Simulation summary

A neutral interstitial H atom in C15 V2Ta (V-rich environment, 24 atoms per supercell) was studied in r²SCAN+SOC (remark: doubtful: it includes the strain energy of another functional's geometry), where its defect formation energy equals -0.74 eV.

Within LDA, Bi2O2Se (101) [No. 139] (3.7 Å thick film) is found to have a surface energy of 0.64 J/m2.

Within PBE, PdCo (11-20) [No. 166] (4.0 Å thick film) is found to have a density of states within about 0.2 eV of the Fermi level of 1.637 states/eV per atom, a spin polarisation near the Fermi level of -78.96 % and a largest spin moment on one atom of 2.061 μB.

β-Sn (110) [No. 141] (8.4 Å thick film) was studied in LDA, where its density of states within about 0.2 eV of the Fermi level equals 0.719 states/eV per atom.

Within PBE, SnSiGe2O8 [No. 2] is found to have a mean distance from Si to its 6 nearest neighbours of 1.838 Å.

anatase-type ZrO2 (110) [No. 141] (8.5 Å thick film) was studied in r2SCAN, where its ionization energy equals 6.59 eV.

Within PBEsol, a (100) slab of Ta3B2 (~9 Å thick, outermost Ta replaced by Nb) is found to have a density of states within about 0.2 eV of the Fermi level of 0.565 states/eV per atom.

Within PBEsol, Pt5La [No. 65] is found to have a volume of 18.2 Å³/atom. Measurements on Pt5La (P6/mmm) find a volume of 18.42 Å³/atom (diffraction).

Within optB88-vdW, P substituting for Se (site 2 of 4) in WHf3Se8 [Pmm2] (1 in 16) is found to have a density of states within about 0.4 eV of the Fermi level of 0.410 states/eV per atom.

Within PET-OMat-S (machine-learned potential), neutral Ga on the Te site in a sheet of GaTe (Te-rich environment, 36 atoms per supercell) is found to have a defect formation energy of 2.67 eV.

Pd6Si2Ge [No. 174] was studied in PET-OMAD-S (machine-learned potential), where its energy of formation equals -0.72 eV/atom.

Within PBEsol, NiPdSi2 (100) [No. 31] (6.8 Å thick film) is found to have a surface energy of 1.80 J/m2.

Within PBEsol, GaInAsSb [No. 25] is found to have a lattice constant a of 4.276 Å, a lattice constant b of 4.319 Å and a lattice constant c of 6.139 Å.

Cd3Ca (111) [No. 221] (5.3 Å thick film) was studied in revPBE (remark: doubtful), where its density of states within about 0.2 eV of the Fermi level equals 0.637 states/eV per atom.

Within PBE, the (111) surface of Tb3Al [Pm-3m] (5.5 Å film) is found to have a mean distance to the nearest neighbour of 3.156 Å, a distance between the film's outermost nuclei of 2.868 Å and a shortest distance between two atoms of 3.156 Å.

Within HSE06@PBE, a two-dimensional (2D) nanosheet of Cd2I3Cl [No. 166] (3-layer) is found to have a computed band gap of 2.89 eV.

A neutral W vacancy (site 2 of 2) in W2Mo2Se7Te [P3m1] (36-atom cell, from the pure elements) was studied in LDA (remark: doubtful: it includes the strain energy of another functional's geometry), where its defect formation energy equals 5.02 eV.

Mo4ZrHf [No. 216] was studied in PBEsol+SOC, where its density of states within about 0.4 eV of the Fermi level equals 0.638 states/eV per atom.

Within PET-OMAD-S (machine-learned potential), Ga2PSb [No. 160] is found to have a volume of 24.1 Å³/atom.

A sheet of Hf2ZrSe6 was studied in HSE03, where its ionization energy equals 5.86 eV.

A Cu-for-Mg substitution in Ga2MgO4 [No. 141] (on 1 of 4 sublattice sites) was studied in PBE+U, where its net spin moment of the cell equals 1 μB and its largest spin moment on one atom equals 0.552 μB.

Within r2SCAN, a Sb-for-Si substitution (5-fold site) in RhLaSi3 [No. 107] (on 1 of 15 sublattice sites) (remark: doubtful: the average over energy may be far from the value at the Fermi level itself, and can even change the other way) is found to have a density of states within about 0.4 eV of the Fermi level of 0.322 states/eV per atom.

SiTe2 (110) [No. 122] (6.7 Å thick film) was studied in PBEsol, where its ionization energy equals 5.16 eV.

SnSiO4 [No. 7] was studied in PBE0, where its computed widest gap near the Fermi level equals 5.760 eV and its computed gap between filled and empty levels equals 5.760 eV.

A neutral Si vacancy defect (site 7 of 9) in GeSi3 [No. 156] (simulation box of 36 atoms) was studied in PBEsol, where its mean outward shift of the defect site's first shell of neighbours equals -0.272 Å and its largest shift of a host atom equals 0.522 Å.

Within PBE+D3(BJ), 2H-SnS2 [No. 164] is found to have a lattice constant a of 3.664 Å, a lattice constant c of 5.788 Å, a density of 4.512 g/cm³, a mean distance to the nearest neighbour of 2.580 Å and a mean spacing of the layers of 5.788 Å. When it is measured, a = 3.646, c = 5.88 Å (CdI2 type) and the density is 4.5 g/cm³ (berndtite, synthetic).

Neutral Mg on the Sb site in GaMg6Sb [No. 25] (simulation box of 32 atoms) was studied in PBE, where its density of states within about 0.4 eV of the Fermi level equals 0.439 states/eV per atom.

Se substituting for I in NaAlAsI [Fmmm] (under +1% of biaxial strain in the (010) plane (on the ordered crystal's own axes), 12.5% Se) was studied in MS2, where its computed widest gap near the Fermi level equals 1.619 eV and its computed gap between filled and empty levels equals 0.000 eV.

CuPt-ordered AlInP2 (11-20) [No. 160] (8.1 Å thick film) was studied in MACE-MPA-0+D3(BJ) (machine-learned potential), where its surface energy equals 0.88 J/m2.

rutile RuO2 (100) (4.5 Å thick film) was studied in PBEsol, where its surface energy equals 1.71 J/m2.

Within LDA, neutral Ag on the Y site in AgYMg [No. 157] (simulation box of 27 atoms) is found to have a density of states within about 0.4 eV of the Fermi level of 0.806 states/eV per atom.

Within PBE, a two-dimensional (2D) nanosheet of BiSbS3 is found to have an electron affinity of 5.20 eV.